Computed values

When LaRu3Si2 (space group P6/mmm) is calculated with DFT (PBEsol), the cell length a is 5.626 angstrom, the lattice parameter c is 3.574 angstrom, the ρ_calc is 8.445 g cm⁻³ and the mean nearest-neighbour distance is 2.554 angstrom. Experimentally, LaRu3Si2 (P6/mmm) has a = 5.676, c = 3.558 Å (powder XRD at room temperature).
When BaSrHf2O6 (space group Fm-3m) is calculated with GW (G0W0@PBE), the theoretical band-gap energy is 5.18 eV.
When ordered InSe₀.₅S₀.₅ (space group P3m1, trigonal) (at 1.5 GPa) is calculated with PET-OMAD-S+D3(BJ) (machine-learned potential), the average volume per atom is 24.9 A^3/atom.
When Li₈GeO₆ (space group P6₃cm, hexagonal) (-0.5% uniaxial strain along [1-100]) is calculated with DFT (PBEsol), the cell length a is 5.462 angstrom, the lattice parameter c is 10.72 angstrom, the ρ_calc is 2.680 g cm⁻³, the mean nearest-neighbour distance is 1.880 angstrom, the minimum first-shell distance around Ge is 1.759 angstrom and the first-shell Ge bond distance (max.) is 1.804 angstrom. Experiment gives unstrained Li8GeO6 (P63cm) a = 5.501, c = 10.722 Å (diffraction).
When hafnium tungsten nitride (HfW₅N₆) (space group P3̄1m, trigonal) is calculated with r2SCAN+SOC (remark: doubtful: it includes the strain energy of another functional's geometry), the formation enthalpy is -0.44 eV per atom.
We ran DFT (PBEsol) on strontium titanium molybdenum oxide (Sr₃TiMoO₇) (space group I4mm, tetragonal) (+1.6% uniaxial strain along [100], other dimensions held) and found that its density of states within about 0.4 eV of the Fermi energy is 0.230 states/eV per atom, its strain energy per atom is 2.955 meV per atom and its σ_uniaxial (tensile > 0) is 4.802 GPa.
We ran DFT (PBE) on ordered W₀.₅Mo₀.₅N (space group P3m1, trigonal) (+1.5% biaxial strain in the (10-10) plane) (remark: doubtful: the k-mesh, or the interpolation on it, may be too coarse) and found that its avg. Fermi velocity vF is 3.477 10⁵ m/s.
When a sheet of GaS (+1.2% biaxial strain in its plane) is calculated with DFT (PBE), the mean nearest-neighbour distance is 2.384 angstrom, the separation of the outermost nuclei along the surface normal is 4.629 angstrom, the minimum first-shell distance around S is 2.384 angstrom and the first-shell S bond distance (max.) is 2.384 angstrom.
When PbSrSn2O6 (space group P-6m2) is calculated with r2SCAN meta-GGA (remark: doubtful), the direction-averaged hole mass mh (harmonic mean) is 1.294 mₑ.
We ran DFT (PBEsol) on NbW₂CN₂ (space group Cm, monoclinic) (+0.75% biaxial strain in the (001) plane) and found that its first-shell W bond distance (max.) is 2.219 angstrom and its ε⊥ (normal to the (001) plane) is -0.495 %.
When B2 CuZn is calculated with DFT (PBE), the incompressibility is 112 GPa. In experiments on CuZn (Pm-3m), the bulk modulus is 116.2 GPa (from measured elastic constants).
We ran rev-vdW-DF2 on In2Al2N3Sb (space group P3m1) (-3% biaxial strain in the (0001) plane) and found that its density of states within about 0.2 eV of the Fermi energy is 0.134 states/eV per atom, its strain energy per atom is 26.73 meV per atom and its mean in-plane stress σ∥ (positive = tensile) is -8.960 GPa.